Simulation summary

OsMnCoSi in F-43m by MACE-MPA-0 (machine-learned potential) (remark: without LO-TO splitting) -> highest optical phonon frequency at Γ 291 cm-1
cubic VC, +2% biaxial strain in the (001) plane, other dimensions held by rev-vdW-DF2 (remark: without LO-TO splitting) -> highest optical phonon frequency at Γ 550 cm-1
YScAlN$_{3}$ in P3m1, -2.4% uniaxial strain along [1-100] by PET-OMAD-S (machine-learned potential) (remark: without LO-TO splitting) -> highest optical phonon frequency at Γ 683 cm-1
CdGa$_{2}$Te$_{4}$ in I$\bar{4}$, on the lattice of CdIn2Te4 by DFT-PBE (remark: without LO-TO splitting) -> highest optical phonon frequency at Γ 184 cm-1 [expt.: unstrained CdGa2Te4 (I-4): highest zone-centre phonon = 234 cm⁻¹ (Raman scattering)]
CoCu$_{2}$Al$_{2}$ in R3m by SevenNet-l3i5 (machine-learned potential) (remark: without LO-TO splitting) -> highest optical phonon frequency at Γ 415 cm-1
PbZnSeTe in P3m1 by MACE-MPA-0 (machine-learned potential) (remark: without LO-TO splitting) -> highest optical phonon frequency at Γ 183 cm-1
gamma′-Pt$_{3}$Al by CHGNet 0.3.0 (machine-learned potential) (remark: without LO-TO splitting) -> highest optical phonon frequency at Γ 194 cm-1
CdZn$_{3}$S$_{2}$Se$_{2}$ in P3m1 by PET-OMAD-S (machine-learned potential) (remark: without LO-TO splitting) -> highest optical phonon frequency at Γ 313 cm-1
GaSe in C2/m by PET-MAD-S 1.6+D3(BJ) (machine-learned potential) (remark: without LO-TO splitting) -> highest optical phonon frequency at Γ 312 cm-1 [expt.: GaSe (ε, P-6m2): highest zone-centre phonon = 308 cm⁻¹ (298 K, A1' mode, Raman)]
Hf$_{3}$Zr$_{2}$CN$_{4}$ in R3m by MACE-MPA-0 (machine-learned potential) (remark: without LO-TO splitting) -> highest optical phonon frequency at Γ 508 cm-1
In3NiSn in Cm by PET-OMat-S (machine-learned potential) (remark: without LO-TO splitting) -> highest optical phonon frequency at Γ 201 cm-1
CaCdCl$_{4}$, nanosheet by PET-OMat-S (machine-learned potential) (remark: without LO-TO splitting) -> highest optical phonon frequency at Γ 261 cm-1
rock-salt LaSb in Fm$\bar{3}$m, +1% biaxial strain in the (001) plane by DFT-PBE (remark: without LO-TO splitting) -> highest optical phonon frequency at Γ 121 cm-1
GeAl$_{2}$SnO$_{6}$ in R3 by MACE-MPA-0 (machine-learned potential) (remark: without LO-TO splitting) -> highest optical phonon frequency at Γ 708 cm-1
K$_{2}$ClBr in R$\bar{3}$m by DFT (LDA) (remark: without LO-TO splitting) -> highest optical phonon frequency at Γ 161 cm-1
MgAlPO$_{5}$ in P2$_{1}$/c by DFT-PBEsol (remark: without LO-TO splitting) -> highest optical phonon frequency at Γ 1155 cm-1